At the DFT (LDA) level, Fe3SnTe2 (#194) shows a volume of 19.4 Å³ per atom. At the HSE06+D3(BJ) level, C4H3Cl2NS (#14) (at a pressure of 6 GPa) shows a calculated band gap of 3.67 eV. According to vdW-DF-C09, AlIrLiNb (#216) has a shear modulus (Hill average) of 99.88 GPa, a Young's modulus (Hill average) of 253.5 GPa, an elastic constant C11 of 265.2 GPa, an elastic constant C12 of 141.7 GPa, an elastic constant C44 of 137.8 GPa and a Poisson's ratio (Hill average) of 0.269. At the PET-MAD-S 1.6 (machine-learned potential) level, Al4LuNb2 (#139) shows a volume of 18.0 Å³ per atom. At the DFT-HSE06 level, CaO6SnTe (#149) (+1% uniaxial strain parallel to [1-100]) shows a mean transverse strain of -0.322 %. According to DFT-r2SCAN, Al5As2P3 (#5) has a volume of 21.4 Å³ per atom. According to r²SCAN+rVV10, Ge2SbScTe5 (#156) has a volume of 29.0 Å³ per atom. At the PET-MAD-S 1.6+D3(BJ) (machine-learned potential) level, AgF4Y (#123) shows a formation energy of -3.37 eV per atom. According to r²SCAN+D3(BJ)-ATM, C2Cl16Si6 (#2) (at a pressure of 1.5 GPa) has a volume of 22.4 Å³ per atom. According to DFT-r2SCAN, Tl2NbBr6 (C2/m) has a volume of 31.8 Å³ per atom. At the PET-OMAD-S+D3(BJ) (machine-learned potential) level, BiSe3Si (#148) shows a formation energy of -0.39 eV per atom. According to SOGGA, HfMn4Zn (#216) has a formation energy of -0.11 eV per atom. At the r²SCAN+rVV10 level, C26H18N4Ni (#36) shows a lattice constant a of 20.27 Å, a lattice constant b of 12.77 Å, a density of 1.670 g/cm³, a mean distance to the nearest neighbour of 1.171 Å, a shortest distance from N to its first shell of neighbours of 1.323 Å and a longest distance from N to its first shell of neighbours of 1.399 Å. In experiments on it, a = 20.428, b = 12.905, c = 6.973 Å (150 K, diffraction, on the paper's own axes). At the DFT-PBEsol level, AgBaLuS2Te (#63) shows a formation energy of -1.44 eV per atom. According to DFT-PBEsol, Al4Cu3Pt9 (#38) has a formation energy of -0.67 eV per atom. At the r²SCAN+rVV10 level, C20H8Br2Mn2O8S2 (#2) shows a density of 2.162 g/cm³, a mean distance to the nearest neighbour of 1.241 Å, a lattice constant a of 8.189 Å, a lattice constant b of 8.751 Å, a lattice constant c of 9.294 Å and a mean distance from the Br site to its first shell of neighbours of 1.903 Å.